Simulation summary

formula	symmetry	case	theory	electron affinity [eV]	experiment
(11-20) Mg4 S2 Se1 Te1 surface	P3m1, #156	d_slab = 8.4 Å	HSE06 hybrid DFT	2.98	-
3R-indium monoselenide	-	two-dimensional structure, 3-layer	PBEsol+D3(BJ)	4.58	InSe (layered, R3m): electron affinity = 4.45 eV (few layers)